First-principles data

C₅H₅FIN (space group No. 11), at 1.5 GPa / vdW-DF3-opt2 / calculated band gap 2.0 eV
PdNiInSn (space group No. 99), on the lattice of PdNiInBi / hybrid DFT (HSE06) / calculated band gap 0.0 eV
PbS₃ (space group No. 11), at 3 GPa / rev-vdW-DF2 / calculated band gap 0.0 eV
ZrW₂SeS₅ (space group No. 8), on the lattice of ZrHf2SeS5 / hybrid DFT (HSE06) / calculated band gap 0.0 eV
A15 Mo₃Ir / hybrid DFT (HSE06) / calculated band gap 0.0 eV [experimental value: band gap = 0 eV (a metal, no gap)]
ScHfTaO₆ (space group No. 163), -0.75% biaxial strain in the (0001) plane / ωB97X / calculated band gap 10.4 eV
TaW2Ru (space group Fm-3m), on the lattice of TaW2Ag / WC / calculated band gap 0.0 eV
β-HgS / mBJ / calculated band gap 0.6 eV [experimental value: HgS (F-43m): optical gap = 0.54 eV (film, absorption edge from transmission and reflection)]
ordered Mg₀.₂₅Zn₀.₇₅O (space group No. 6) / HSE06@PBE / calculated band gap 3.1 eV [experimental value: Mg0.25Zn0.75O (alloy, P63mc): band gap = 3.83 eV (film, optical absorption)]
Ca₂Ir₄InGe₃ (space group No. 115), -1.2% uniaxial strain along [001] / DFT (PBEsol) / calculated band gap 0.0 eV
CoMn2Ni6 (space group C2/m) / DFT (PBEsol) / calculated band gap 0.0 eV
Ca₃Au₂Zn₂Sb₄ (space group No. 164), +1.2% biaxial strain in the (0001) plane / hybrid DFT (HSE06) / calculated band gap 0.0 eV
Pb₄N₂BrI (space group No. 166) / hybrid DFT (HSE06) / calculated band gap 0.0 eV
CuCoSnSe₄ (space group No. 74), +3% biaxial strain in the (001) plane / DFT (PBEsol) / calculated band gap 0.0 eV
TiSiO₄ (space group No. 47), -2% biaxial strain in the (001) plane / hybrid DFT (HSE06) / calculated band gap 2.9 eV
La₅AgS₈ (space group No. 82), -0.8% biaxial strain in the (100) plane / hybrid DFT (HSE06) / calculated band gap 2.5 eV